{"formula": "Mg3CuS4", "sg": "P-6m2", "xc": "GGA-PBEsol", "E_form [eV atom⁻¹]": -1.0}
{"formula": "Fe2Zn2C", "sg": "Cmcm", "xc": "GGA-PBE", "E_form [eV atom⁻¹]": 0.1}
{"formula": "TiSSe", "sg": "P3m1", "xc": "GGA-PBEsol", "remark": "doubtful: it includes the strain energy of another functional's geometry", "E_form [eV atom⁻¹]": -1.3}
{"formula": "In2AlAs2Sb", "sg": "Imm2", "xc": "DFT-LDA", "E_form [eV atom⁻¹]": -0.2}
{"formula": "yttrium monoaluminate", "sg": "I4/mcm", "xc": "SevenNet-0+D3(BJ) (machine-learned potential)", "E_form [eV atom⁻¹]": -3.4, "measured": "YAlO3 (perovskite, Pnma): formation enthalpy -1813.4 kJ/mol (298 K)"}
{"formula": "sodium metaniobate", "sg": "P4mm", "xc": "SCAN", "remark": "doubtful: it includes the strain energy of another functional's geometry", "E_form [eV atom⁻¹]": -2.8, "measured": "NaNbO3 (orthorhombic perovskite, Pbcm): formation enthalpy -1299 kJ/mol (powder, 298 K, oxide melt solution calorimetry with thermochemical cycle)"}
{"formula": "Cs2Mn2ZnO4", "sg": "C2/c", "xc": "PBE+U", "E_form [eV atom⁻¹]": -1.7}
{"formula": "ZnAl2P2I2", "sg": "R3m", "xc": "rVV10", "E_form [eV atom⁻¹]": -0.4}
{"formula": "CsK2V8O17", "sg": "Cm", "xc": "PBE+U", "E_form [eV atom⁻¹]": -2.5}
{"formula": "MgCd2HgS4", "sg": "Cm", "xc": "GGA-PBEsol", "E_form [eV atom⁻¹]": -0.7}
{"formula": "KBaF3", "sg": "Pm-3m", "xc": "GGA-PBEsol", "E_form [eV atom⁻¹]": -2.9}
{"formula": "SnZnO2", "sg": "R3m", "xc": "GGA-PBEsol", "E_form [eV atom⁻¹]": -1.2}